Simulation summary

Crystal	Space group	Case	Theory	Result	experimental value
LiAg2Sn	No. 225	-	a learned potential, which relaxed it where DFT didn't	volume from machine-learning force field relaxation without DFT refinement 17.52 Å3/atom; formation energy after relaxation with a machine-learned potential only -0.226 eV per atom; distance to the convex hull for the structure optimised solely with a machine-learnt potential -18 meV per atom	-
BaRh2P2	No. 139	-	r²SCAN	maximum zone-center phonon frequency without the nonanalytic correction 380 cm^-1; wavenumber of the softest optical phonon 80 cm^-1; RMS phonon frequency 223 cm^-1	-
Ni3InN	Pm-3m	-	PBEsol, fully quasi-harmonic	PBEsol orientation-averaged coefficient of linear thermal expansion α at 300 K in the full quasiharmonic approximation 12.5 ppm/K	-
NaLiI2	Pmc21	-	r2SCAN+rVV10	net magnetization 0.0 μB per atom	-
La2BeO4	P21/c	-	r²SCAN	ε∞ (r2SCAN) 4.51	-
CaLa2O4	No. 227	-	r²SCAN	total (electronic + ionic) dielectric constant 17	-
ZrNBr	P4/nmm	-	r2SCAN+rVV10	atomic volume 19 Å3/atom	ZrNBr (Pmmn): volume = 21.37 Å³/atom (diffraction)
ThFe2B6	Immm	-	r²SCAN	E_f -0.4 eV per atom	-
Mg2PoI2	No. 166	temperature: 300, bands: hse06, carriers: holes, doping: 19	perturbation theory (r2SCAN)	AMSET input high-frequency relative permittivity 5.5	-
K2AuAs	No. 63	-	HSE06 with spin-orbit coupling	difference between the direct and fundamental band gaps (HSE06+SOC) 0.04 eV; decrease in the HSE06 bandgap on including SOC 0.09 eV	-
Li3Sr2Cl7	No. 12	-	PBEsol	net magnetization 0.0 μB per atom	-
CaCu4P2	No. 166	-	HSE06	net magnetization 0.0 μB per atom	-
PdSeS	No. 19	-	r2SCAN+rVV10	E_f -0.3 eV per atom	-
Li2CrO3	No. 15	-	r2SCAN+U	atomic volume 10 Å3/atom	-
orthorhombic PbBr2	-	-	the Bethe-Salpeter equation (on r2SCAN's bands)	BSE-calculated electron–hole binding energy of the lowest-lying spin-singlet exciton 0.286 eV; first bright exciton energy above S1 0.000 meV; first bright exciton's total oscillator strength 2.30 per nm³; singlet–triplet exchange splitting of the lowest exciton 90.3 meV	-
LaZnSbO	No. 129	-	HSE06	E_f -1.9 eV per atom	-